Simulation summary

HoAu2 (I4/mmm) by PBE0 -> V/N 20.5 Å³ per atom [measured: volume 20.15 Å³/atom (diffraction)]
chalcopyrite CdSnP2 (I-42d) by r2SCAN+D4 -> V/N 25.2 Å³ per atom
tetragonal CeB4 (P4/mbm) by LAK -> enthalpy of formation -0.62 eV per atom
anatase TiO2 (I41/amd) by rev-vdW-DF2 -> lattice parameter a 3.793 Å, unit-cell parameter c 9.571 Å [measured: a = 3.787, c = 9.539 Å (powder X-ray diffraction)]
chalcopyrite CuGaS2 (I-42d) by HSEsol (remark: the highest polar mode's) -> TO phonon wavenumber at the Brillouin zone centre 376 cm⁻¹
tetragonal Cd12Ge17B8O58 (P-4) by BEEF-vdW -> V/N 11.7 Å³ per atom [measured: volume 11.02 Å³/atom (293 K, diffraction)]
K3Ta2AsS11 (Cc) by GGA-PBE -> enthalpy of formation -0.85 eV per atom
rhombohedral BiFeO3 (R3c) by r2SCANh -> spin magnetic moment of Fe 3.88 μB [measured: ordered moment 3.7 μB (perovskite, for Fe, neutron diffraction)]
FeAl2O4 spinel by PBE+U -> enthalpy of formation -2.82 eV per atom [measured: formation enthalpy -1947.7 kJ/mol (hercynite, 298 K)]
chalcocyanite (CuSO4) by AM05 -> lattice parameter a 8.350 Å, lattice parameter b 6.733 Å, unit-cell parameter c 4.988 Å [measured: a = 8.39, b = 6.69, c = 4.83 Å (diffraction, on the paper's own axes)]
cubic SiP2O7 (Pa-3) by DFT-LDA -> enthalpy of formation -2.66 eV per atom
green phase BaTm2CuO5 by RPBE (remark: in its own antiferromagnetic order; 4f moments left out) -> net magnetization 0.00 μB per atom